Calculated properties

With r2SCAN, we obtain for monoclinic GeMg2O6Ti (Cc) (on the lattice of Mg2GeSiO6) a hole mass (harmonic mean over directions) of 3.027 m_e.

Calculations on monoclinic intermetallic Pt2Ni3Cu5 (C2/m) (+1.5% uniaxial strain along [100]) with PBE yield an energy relative to the unstrained cell of 1.761 meV/atom and a uniaxial stress, positive in tension of 2.965 GPa.

With LDA, we obtain for SrCaTi2O6 (I-42m) (at 6 GPa) a theoretical smallest direct gap of 2.322 eV.

With r2SCAN, we obtain for Ga3P2As (P-3m1) a density of 5.481 g/cm³, a mean distance to the nearest neighbour of 2.555 Å, a lattice constant a of 3.648 Å, a lattice constant c of 9.095 Å and a mean distance from the Ga site to its 6 nearest neighbours of 2.597 Å.

With revPBE, we obtain for trigonal magnesium tin arsenide MgSnAs2 (P3m1) a lowest optical phonon at the zone centre (negative if imaginary) of 55.25 cm⁻¹.

Calculations on rock-salt HgS (at 8 GPa) with PBEsol yield a volume of 18.9 Å³/atom. Experiment gives HgS (F-43m) at ambient pressure a volume of 25.05 Å³/atom (diffraction).

With r2SCAN, we obtain for beta-O2Pt a volume of 10.8 Å³/atom.

Calculations on orthorhombic tin lead silicide Sn2PbSi5 (Cmm2) (on the lattice of Sn2GeSi5) with r2SCAN yield a mean distance to the nearest neighbour of 2.423 Å and a mean distance from the Pb site to its 4 nearest neighbours of 2.633 Å.

With PBE0, we obtain for tetragonal magnesium zirconium titanium oxide Mg2ZrTiO6 (P4/mmm) a theoretical smallest direct gap of 3.243 eV.

With r2SCAN, we obtain for SbNb2VO10 (Pm) a mean distance from the Sb site to its 6 nearest neighbours of 1.957 Å.

With LDA, we obtain for trigonal ordered Si0.125Ge0.875 (P3m1) (-4.5% uniaxial strain along [0001]) (remark: without LO-TO splitting) a highest zone-center phonon frequency of 418 cm-1.

With PBE, we obtain for C15 Cr2Ta a theoretical band gap of 0.00 eV.

Calculations on cubic diamond (C) (+1.5% biaxial strain in the (111) plane, other dimensions held) with HSE06 yield a theoretical band gap of 5.26 eV. Experiment gives unstrained C (diamond, Fd-3m) a band gap of 5.4 eV (298 K).

With PBEsol, we obtain for cubic potassium yttrium hafnium oxide KYHf2O6 (Fm-3m) a mean electron effective mass of 0.52 m_e.

With PET-OMAD-S (machine-learned potential), we obtain for γ-HTi (P4_2/mmc) (-1.5% biaxial strain in the (001) plane) (remark: without LO-TO splitting) a highest zone-center phonon frequency of 1438 cm-1.

With PBE, we obtain for tetragonal Br2GeIRb (P4/mmm) (at 2 GPa) (remark: doubtful: the gap is so narrow that the bands may be crossed or inverted) a theoretical band gap of 0.10 eV.

Calculations on trigonal ordered HfS0.5Se1.5 (P3m1) (+2.4% uniaxial strain along [11-20]) with GLLB-SC yield a hole mass (harmonic mean over directions) of 0.301 m_e.

Calculations on trigonal zinc tantalum oxide Zn4Ta2O9 (P-3c1) (+3% biaxial strain in the (10-10) plane) with SevenNet-l3i5+D3(BJ) (machine-learned potential) yield a volume of 11.5 Å³/atom.

Calculations on LiMgIn2 (F-43m) with PBEsol+SOC yield a density of states within about 0.2 eV of the Fermi level of 0.489 states/eV per atom and a mean Fermi velocity of 9.213 10⁵ m/s.

Calculations on orthorhombic tin oxide SnO (Pmn2_1) with SevenNet-0 (machine-learned potential) (remark: doubtful: it includes the strain energy of another functional's geometry) yield an energy relative to the Cmc21 structure of -35.24 meV/atom.

Calculations on EuAu2B2 (Fddd) with PBE+U yield a volume of 17.0 Å³/atom.

Calculations on rhombohedral CNbSiZr (R3m) with PBE yield a theoretical band gap of 0.00 eV.

With PBE, we obtain for orthorhombic AsCr3PPt (Pmc2_1) a lattice constant a of 3.445 Å, a lattice constant b of 7.949 Å and a lattice constant c of 6.289 Å.

Calculations on Pb2ZrTiO6 (Imm2) with PBEsol yield a mean electron effective mass of 0.81 m_e.

With PW91, we obtain for CuBiPCl (Pmn21) a mean electron effective mass of 0.31 m_e.

With PET-OMat-S (machine-learned potential), we obtain for rhombohedral gallium aluminum nitride Ga5AlN6 (R3) a bulk modulus of 172 GPa.

Calculations on cubic cobalt nickel silicide CoNiSi (F-43m) with PBE yield a formation energy of -0.05 eV/atom.

Calculations on orthorhombic ordered Sn0.2Si0.8C (Imm2) (-1% biaxial strain in the (001) plane) with mBJ yield a hole mass (harmonic mean over directions) of 0.629 m_e.

With PBEsol, we obtain for cubic barium ruthenium tantalum oxide Ba2RuTaO6 (Fm-3m) a formation energy of -2.57 eV/atom.

With r2SCAN, we obtain for Si4C3Ge (P-4m2) (remark: doubtful: it includes the strain energy of another functional's geometry) a formation energy of 0.04 eV/atom.

Calculations on 6H-CSi (P6_3mc) with LDA yield a formation energy of -0.27 eV/atom. As measured, CSi (P63mc) has a formation enthalpy of -65.2 kJ/mol (6H, 298 K).

Calculations on a nanosheet of BrGe2P (+2.4% uniaxial strain along a shortest lattice vector, other dimensions held) with HSE06@PBE yield an electron affinity of 4.35 eV.